crystal & space group & system & functional & result & expt. \\
\hline
α-PbO2-type ZnF2 & - & - & r²SCAN+rVV10 & calculated VBM–CBM gap 4.36 eV & ZnF2 (P42/mnm): band gap 7.0 eV \\
LiMnSe2 & Pbcn, No. 60 & - & r2SCAN & B0 59 GPa & - \\
LuMoGe & Cmcm, No. 63 & - & r2SCAN & calculated density 10.33 g/cm³; decomposition energy (negative if stable) 221 meV per atom; atomization energy per atom 4.99 eV per atom; N(EF) 0.67 per eV per atom & - \\
Ir2O3F & R-3m & - & r2SCAN & heat of formation -0.73 eV per atom & - \\
Ga2TiS5 & P3m1, No. 156 & - & r²SCAN+rVV10 & mean atomic volume 19.9 Å^3/atom & - \\
Sr12Pb4Po3Te13 & R3m, No. 160 & - & HSE06 with spin-orbit coupling & calculated VBM–CBM gap 0.44 eV & - \\
CsTaSe3 & P63/mmc, No. 194 & - & HSEsol & mean atomic volume 29.5 Å^3/atom & - \\
SrCdHf2O6 & Pmc21, No. 26 & - & r2SCAN & mean atomic volume 13.0 Å^3/atom & - \\
CaCr2S4 & Pnma & (100) surface & r2SCAN & surface formation energy 0.73 J/m2 & - \\
Cu3ScTi3O9 & P3, No. 143 & - & r2SCAN & shear modulus 42 GPa; Young's modulus (Y) 111 GPa & - \\
LaAlTiO5 & C2/c & no spin & r2SCAN & heat of formation -3.50 eV per atom & - \\
NaBeSb & P213 & - & r2SCAN & heat of formation -0.14 eV per atom & - \\
W6B & C2/m, No. 12 & - & r2SCAN & net magnetic moment μ 0.00 μB per atom & - \\
FeSi & C2/m & (100) surface & r2SCAN & surface formation energy 1.76 J/m2 & - \\
monoclinic Lu2O3 & C2/m, No. 12 & non-spin-polarized & r2SCAN & heat of formation -3.82 eV per atom & Lu2O3 (Ia-3): formation enthalpy -1878 kJ/mol (powder, 298 K, combustion calorimetry) \\
NiWO4 & P2/c & - & r²SCAN+U & net magnetic moment μ 0.00 μB per atom & - \\